Simulation summary

Compound	Space group	Case	Theory	Remark	Result	experiment
MgSnO3	R32	-	DFT (PBE)	-	computed widest band gap in the vicinity of the Fermi level 2.320 eV; computed E_LUMO − E_HOMO 2.320 eV	MgSnO3 (phase not stated): optical gap = 3.38 eV (film, direct allowed, spray-deposited from 1:1 Mg:Sn solution, annealed at 500 C, Tauc plot)
BiSb3Se3Te3	Cm	neutral antisite Sb on the Se sublattice (Sb_Se) (next to 3 Bi and 3 Sb), 30 atoms per supercell	PBE0	-	computed widest band gap in the vicinity of the Fermi level 0.201 eV; computed E_LUMO − E_HOMO 0.000 eV	-
In5GaSe5S	P3m1	-	HSE06@PBE	-	computed widest band gap in the vicinity of the Fermi level 0.908 eV; computed E_LUMO − E_HOMO 0.908 eV	-
KNaSb2O6	R3	neutral Na vacancy (V_Na), 40 atoms per supercell	LAK	-	computed widest band gap in the vicinity of the Fermi level 3.233 eV; computed E_LUMO − E_HOMO 0.000 eV	-
MgZnSiO4	Imma	neutral Si-on-Zn antisite, 28-atom cell	HSE06@PBE	-	computed widest band gap in the vicinity of the Fermi level 2.878 eV; computed E_LUMO − E_HOMO 2.878 eV	-
CdHg2Zn2Te5	Cm	neutral Te vacancy (next to 2 Hg and 2 Zn), 30-atom cell	DFT-LDA	-	computed widest band gap in the vicinity of the Fermi level 0.751 eV; computed E_LUMO − E_HOMO 0.751 eV	-
MgCdTe2	P3m1	substitutional As on the Te site (As_Te) (next to 3 Cd and 1 Mg), site fraction 1/18	DFT (PBEsol)	-	computed widest band gap in the vicinity of the Fermi level 1.178 eV; computed E_LUMO − E_HOMO 0.000 eV	-
GeAsSe	-	substitutional Ga on the Ge site (Ga_Ge) (site 1 of 2) in a sheet, 12.5% Ga doping	DFT (PBE)	-	computed widest band gap in the vicinity of the Fermi level 1.830 eV; computed E_LUMO − E_HOMO 0.000 eV	-
Li2TaNbO6	R3	neutral Li vacancy (V_Li) (site 1 of 2), 40 atoms per supercell	r2SCAN meta-GGA	-	computed widest band gap in the vicinity of the Fermi level 3.717 eV; computed E_LUMO − E_HOMO 0.000 eV	-
LiNO3	R-3c	neutral N vacancy, 40-atom cell	r2SCAN meta-GGA	doubtful	computed widest band gap in the vicinity of the Fermi level 1.767 eV	-
PbSi5C6	P3m1	substitutional Al on the Si site (Al_Si) (site 1 of 5), site fraction 1/15	SCAN	-	computed widest band gap in the vicinity of the Fermi level 1.318 eV; computed E_LUMO − E_HOMO 0.000 eV	-
ZnAl2Se2Te2	C2	substitutional Si on the Al site (Si_Al) (site 1 of 2), 10% Si doping	PW91	doubtful: the moment doesn't fit the electron count, so bands are partly filled on this k-mesh	computed widest band gap in the vicinity of the Fermi level 0.870 eV; computed E_LUMO − E_HOMO 0.000 eV	-
WMoTeSe3	P1	substitutional As on the Se site (As_Se) (site 3 of 6), site fraction 1/12	rVV10	-	computed widest band gap in the vicinity of the Fermi level 0.525 eV; computed E_LUMO − E_HOMO 0.000 eV	-
TaNbO5	Pm	N substituting for O (site 3 of 5), 20% N	DFT-LDA	doubtful: the moment doesn't fit the electron count, so bands are partly filled on this k-mesh	computed widest band gap in the vicinity of the Fermi level 0.715 eV; computed E_LUMO − E_HOMO 0.000 eV	-
TiPBr	P3m1	-	r2SCAN meta-GGA	-	computed widest band gap in the vicinity of the Fermi level 1.296 eV; computed E_LUMO − E_HOMO 1.296 eV	-
Ga2AlN3	P3m1	neutral Al vacancy (V_Al) (site 2 of 2), 36 atoms per supercell	DFT (PBE)	-	computed widest band gap in the vicinity of the Fermi level 1.338 eV; computed E_LUMO − E_HOMO 0.000 eV	Ga2AlN3 (alloy, P63mc): band gap = 4.09 eV (film, photoluminescence peak)
SnPtS4	P-3m1	-	PBE+D3(BJ)	-	computed widest band gap in the vicinity of the Fermi level 0.592 eV; computed E_LUMO − E_HOMO 0.592 eV	-
SnSi4C5	P3m1	-	DFT (PBEsol)	-	computed widest band gap in the vicinity of the Fermi level 0.661 eV; computed E_LUMO − E_HOMO 0.661 eV	-
ZrNBr	-	two-dimensional structure	DFT-LDA	-	computed widest band gap in the vicinity of the Fermi level 1.760 eV; computed E_LUMO − E_HOMO 1.760 eV	-
CuAu-ordered GaAlN2	P-4m2	-	DFT-LDA	-	computed widest band gap in the vicinity of the Fermi level 2.800 eV; computed E_LUMO − E_HOMO 2.800 eV	-
Ge7Si	P3m1	-	PBE0	-	computed widest band gap in the vicinity of the Fermi level 1.258 eV; computed E_LUMO − E_HOMO 1.258 eV	-
In2Ga4P5As	P1	-	DFT (PBE)	-	computed widest band gap in the vicinity of the Fermi level 0.617 eV; computed E_LUMO − E_HOMO 0.617 eV	-
Ga2AlAsSb2	Imm2	-	HSE06@PBE	-	computed widest band gap in the vicinity of the Fermi level 0.953 eV; computed E_LUMO − E_HOMO 0.953 eV	-
SnSi7C8	Cm	-	r2SCAN meta-GGA	-	computed widest band gap in the vicinity of the Fermi level 1.968 eV; computed E_LUMO − E_HOMO 1.968 eV	-
zincblende CdSe	F-43m	neutral Se vacancy (V_Se), 32 atoms per supercell	HSE06@PBE	-	computed widest band gap in the vicinity of the Fermi level 1.434 eV; computed E_LUMO − E_HOMO 1.434 eV	undoped CdSe (zincblende, F-43m): band gap = 1.7 eV (300 K)
Sb2S3	-	substitutional I on the S site (I_S) (6-fold site) in a sheet, doped with 8.33% iodine, biaxially strained in-plane by -0.5%	HSEsol	doubtful: the k-mesh, or the interpolation on it, may be too coarse	computed widest band gap in the vicinity of the Fermi level 1.058 eV; total spin magnetic moment of the cell 0.497 Bohr magnetons; highest spin moment of any atom 0.036 Bohr magnetons	-
HfSn3O8	C222	-	DFT (PBEsol)	-	computed widest band gap in the vicinity of the Fermi level 2.432 eV; computed E_LUMO − E_HOMO 2.432 eV	-
Lu3Sc2N5	R-3m	substitutional O on the N site (O_N) (site 1 of 3), 6.67% O doping	DFT (PBE)	-	computed widest band gap in the vicinity of the Fermi level 0.300 eV; computed E_LUMO − E_HOMO 0.000 eV	-
Bi3SbSeSTe4	-	two-dimensional structure	HSE06 hybrid DFT	-	computed widest band gap in the vicinity of the Fermi level 1.313 eV; computed E_LUMO − E_HOMO 1.313 eV	-
CdMgS2	P3m1	neutral Cd vacancy (V_Cd), 36 atoms per supercell	r2SCAN meta-GGA	-	computed widest band gap in the vicinity of the Fermi level 2.296 eV; computed E_LUMO − E_HOMO 0.000 eV	-
calcite-type AlBO3	R-3c	-	DFT (PBE)	-	computed widest band gap in the vicinity of the Fermi level 5.825 eV; computed E_LUMO − E_HOMO 5.825 eV	-
LiAgTaNbO6	C2	-	HSE06@PBE	-	computed widest band gap in the vicinity of the Fermi level 4.335 eV; computed E_LUMO − E_HOMO 4.335 eV	-